DFT results

formula	space group	system	method	computed band gap [eV]	experiment
BaZnOS	Cmcm, orthorhombic	-	LAK	2.94	band gap 3.9 eV (powder, diffuse reflectance)
AgPd(IO3)3	P-1	on the r2SCAN structure	HSE06	3.30	-
cubic BaTiO3	Pm-3m	-	r2SCAN+rVV10	2.19	band gap 3.41 eV (thermal gap from high-temperature equilibrium conductivity (above 600 C), conductivity minimum vs PO2)
spinel CdFe2O4	Fd-3m, cubic	-	PBE	0.49	band gap 2.3 eV (n-type)
half-Heusler ZrNiSn	-	-	HSE06+D3	0.63	band gap 0.45 eV (half-Heusler, single crystal, optical reflectivity with Kramers-Kronig analysis)
α-NaFeO2-type KBiSe2	-	geometry: r2SCAN-rVV10	G0W0 from HSE06	2.09	band gap 1.09 eV (powder, diffuse reflectance)
KLuW2O8	C2/c	-	vdW-DF-cx	3.47	-
copper metaborate CuB2O4	-	-	BLYP	0.78	optical gap 3.8 eV (onset of charge-transfer absorption; weaker crystal-field absorption at 1.35-2.5 eV)
FeGa3	P42/mnm, tetragonal	-	optB86b-vdW	0.43	-
sapphire (Al2O3)	-	-	HSE06+D3	8.43	optical gap 8.8 eV (corundum (alpha), 300 K, optical spectroscopy)
Ca10Ge16B6O51	Pba2, orthorhombic	structure from r2SCAN relaxation	B3LYP	5.21	-
Zn2GeO4	R-3	-	SCAN	2.58	band gap 4.4 eV (powder, diffuse reflectance)